1. Tl₂CdGeTe₄ (space group I4̄2m): MACE-MPA-0 (machine-learned potential) atomic volume 33.9 Å3/atom [observed: volume 31.08 Å³/atom (175 K, diffraction)]
2. ZrTiO4 (space group P21/m): SevenNet-0 (machine-learned potential) atomic volume 19.4 Å3/atom
3. PdPt₃Ge₂Si₂ (space group Pm): PBEsol ΔH_f -0.60 eV per atom
4. Mo₂Ta₂CN₃ (space group P3m1), neutral missing N atom (site 2 of 3), supercell size: 32 atoms: PBEsol DOS near E_F (about ±0.4 eV) 0.388 states/eV per atom
5. RuIr (space group P4/mmm), (110) surface plane, film 9.5 angstroms in thickness: r²SCAN DOS near E_F (about ±0.2 eV) 1.151 states/eV per atom
6. CaI2 (space group Pnnm), (001) surface, 11.4 Å film: PBEsol ionization energy 5.95 eV
7. Mg3Cu3Ag2 (space group C222): EAM (force field) highest Γ-point phonon frequency of the simulation cell 363.1 cm^-1, E_mix (ref. Mg₃Cu₅ and Mg₃Ag₅, both C222) -3.290 meV atom⁻¹
8. half-Heusler NbFeSb, Zr substituting for Nb, on 1 of 8 sublattice sites: MACE-MPA-0 (machine-learned potential) energy of substitution -0.49 eV